DFT results

| Compound | Symmetry | Case | Method | Result | lab value |
|---|---|---|---|---|---|
| Pd2In3 | No. 164 | - | r²SCAN | density 9.26 g/cm3; energy above the lowest-energy combination of other phases -40 meV per atom; energy of cohesion 3.63 eV/atom; DOS at the Fermi level 0.27 per eV per atom | - |
| Cs4PdPtC4(11-20) slab | No. 164 | - | r2SCAN+rVV10 | surface energy per unit area 0.4 J m⁻² | - |
| Ba2Sb(10-11) slab | No. 194 | - | r2SCAN+rVV10 | surface energy per unit area 0.5 J m⁻² | - |
| ilmenite-type NaBiO3 | - | - | HSE | calculated bandgap 2.6 eV | band gap = 2.6 eV |
| HfNI | Pmmn | (001) surface | band alignment in G0W0 (on r2SCAN's bands) | ionization energy (G0W0) 7.04 eV; depth of the G0W0 conduction band minimum below the vacuum level at the most stable surface 3.75 eV | - |
| Sc2Ir5GeB2 | No. 127 | - | r2SCAN, with faces that a learned potential relaxed and DFT didn't | E_f (5 nm NP, from slabs relaxed by MLIP, not DFT) -0.586 eV/atom | - |
| Tl2BaF4 | No. 139 | - | r²SCAN | electronic part of the relative permittivity at the r²SCAN level 3.41 | - |
| Al3BO6(001) slab | No. 4 | - | r²SCAN | E_vac − E_VBM 7.1 eV | - |
| crystal of SnSe grown at anion share 1 and a temperature of 700 °C, with sodium doping of 10^19.9 per cm³ | - | - | HSE (33% exact exchange) | acceptor binding energy 0.00300 eV | - |
| Ti5Te4 | No. 87 | - | r²SCAN | density 6.38 g/cm3 | - |
| Rh3B2Bi | No. 187 | - | r2SCAN+rVV10 | magnetic moment per atom 0.0 μB per atom | - |
| D019 ZrNi3 | P63/mmc | - | r²SCAN | average volume per atom 13 A^3/atom | volume = 13.27 Å³/atom (diffraction) |